DFT results

Q: What does mBJ give for Hf1 O8 Pb1 Sr4 (P2/m) (remark: doubtful)?
A: The harmonic mean of the directional hole effective masses is 7.833 m_e.

Q: What does HSE06 give for Ag2 Al2 S1 Se2 Te1 (C2) (remark: doubtful: it includes the strain energy of another functional's geometry)?
A: The formation energy from the elements is -0.72 eV atom⁻¹.

Task: estimate the LDA result for Ca4 In1 (I4/m).
Answer: formation energy from the elements -0.24 eV atom⁻¹

Task: estimate the PET-OMat-S+D3(BJ) (machine-learned potential) result for Al1 In1 N7 Sc5 (R3m).
Answer: formation energy from the elements -1.66 eV atom⁻¹

Q: What does rev-vdW-DF2 give for Na2 O1 (P-3m1)?
A: The volume per atom is 18.4 Å3/atom.
Measurements on Na2 O1 (Fm-3m) find a volume of 14.25 Å³/atom (diffraction).

Task: estimate the MACE-MPA-0 (machine-learned potential) result for As2 B5 Bi2 Sb1 (R3m) (biaxial ε∥ = -1%, (0001) plane).
Answer: volume per atom 17.1 Å3/atom

Task: estimate the PET-OMat-S (machine-learned potential) result for Al7 Lu2 Mg1 (P-4m2).
Answer: elastic stiffness coefficient c44 17.40 GPa and ν_VRH 0.371

Q: What does MACE-MPA-0 (machine-learned potential) give for Ru1 Ta1 V1 W1 (P4mm)?
A: The elastic stiffness coefficient c44 is 82.56 GPa, the ν_VRH is 0.336, the polycrystalline longitudinal sound velocity is 5.330 km/s, the transverse elastic wave velocity in the polycrystal is 2.651 km/s and the elastic-constant Debye temperature TD is 355.5 K.

Task: estimate the r2SCAN+rVV10 result for Al4 Ti2 Zr1 (I4/mmm).
Answer: volume per atom 17.1 Å3/atom

Q: What does PBEsol give for Mg4 O5 Zn1 (R-3m) (biaxial ε∥ = +1.6%, (0001) plane)?
A: The lowest ω_opt(Γ) (< 0 if imaginary) is 108.0 cm-1, the lattice thermal conductivity at 300 K, averaged over x, y and z is 10.41 W/(m K), the κL perpendicular to c at 300 K is 12.46 W/(m K), the c-axis κ_lat at 300 K is 6.311 W/(m K) and the lattice thermal conductivity (κxx + κyy + κzz)/3 at 300 K with one isotope per element is 10.79 W/(m K).

Task: estimate the rVV10 result for Cd1 Ga2 Ge1 O6 (P-3m1) (remark: without LO-TO splitting).
Answer: maximum zone-center phonon frequency (no LO-TO splitting) 733 cm-1

Q: What does MACE-MPA-0 (machine-learned potential) give for Ba1 Ca1 Ni2 Si2 (P4mm)?
A: The bulk modulus is 34 GPa.

Task: estimate the r2SCAN-L result for Au1 Ba2 Cu1 P2 (P-6m2).
Answer: density of states within about 0.2 eV of the Fermi energy 0.120 states/eV per atom

Q: What does optB88-vdW give for Ba2 Ca3 Mg6 Sr1 (C2/m) (remark: doubtful: it includes the strain energy of another functional's geometry)?
A: The ΔH_mix relative to BaCaMg2 (P4/mmm) and SrCaMg2 (P4/mmm) is 0.989 meV per atom.

Task: estimate the HSE06 result for Ag2 Cu1 Ge1 S4 (I-4) (remark: doubtful: the run may have ended in a false, metastable or unconverged electronic or spin state).
Answer: density of states within about 0.2 eV of the Fermi energy 0.623 states/eV per atom

Q: What does HSEsol+SOC give for TiAl2 (P63/mmc) (remark: doubtful: the average over energy may be far from the value at the Fermi level itself, and can even change the other way)?
A: The density of states within about 0.4 eV of the Fermi energy is 0.280 states/eV per atom.

Task: estimate the WC result for gamma-TiAl (P4/mmm).
Answer: density of states within about 0.2 eV of the Fermi energy 0.912 states/eV per atom and average band velocity magnitude at EF 3.642 10⁵ m/s

Q: What does HSE06 give for Be4 S1 Se3 (Amm2)?
A: The volume per atom is 17.1 Å3/atom.

Task: estimate the r2SCAN0 result for Br6 Cs1 Pb1 Sb1 (P312).
Answer: theoretical min. direct gap 4.385 eV

Q: What does LAK give for Rh6 Sn1 W1 (P4/mmm)?
A: The density of states within about 0.2 eV of the Fermi energy is 0.563 states/eV per atom.

Q: What does HSE06@PBE give for RuAl2 (Fddd)?
A: The theoretical min. direct gap is 1.734 eV.

Q: What does MACE-MPA-0 (machine-learned potential) give for Pb5 S4 Te1 (P3m1)?
A: The formation energy from the elements is -0.41 eV atom⁻¹.

Q: What does r2SCAN give for WMoRu5Ir (Amm2)?
A: The crystallographic density Dx is 14.43 g/cm3, the mean distance to the closest neighbouring atom is 2.677 angstrom, the unit cell dimension a is 4.339 angstrom, the b-axis length is 5.474 angstrom, the lattice constant c is 9.473 angstrom and the ⟨d⟩ from the Ir site to its 12 NNs is 2.714 angstrom.

Task: estimate the HSE06 result for Al1 In2 O6 Sc1 (C2/m).
Answer: theoretical min. direct gap 3.244 eV and harmonic mean of the directional hole effective masses 1.495 m_e